Calculated properties

hcp Zn (P63/mmc) by optB88-vdW -> average volume per atom 15 Å^3/atom [experiment: volume = 15.21 Å³/atom (diffraction)]
ZnMoN2 (P63mc, #186), +3% biaxial strain in the (10-10) plane by HSE06 -> average volume per atom 11 Å^3/atom
Ta9Sn2Pb (C2/m), -1.2% biaxial strain in the (100) plane by PBEsol -> average volume per atom 18 Å^3/atom
CdZr (P4/nmm) by r2SCAN -> density 7.743 g/cm³, mean distance to the closest neighbouring atom 3.088 Å, lattice parameter a 3.153 Å, c-axis length 8.783 Å, average Cd-site bond length (12 nearest neighbors) 3.111 Å [experiment: a = 3.124, c = 8.75 Å (B11)]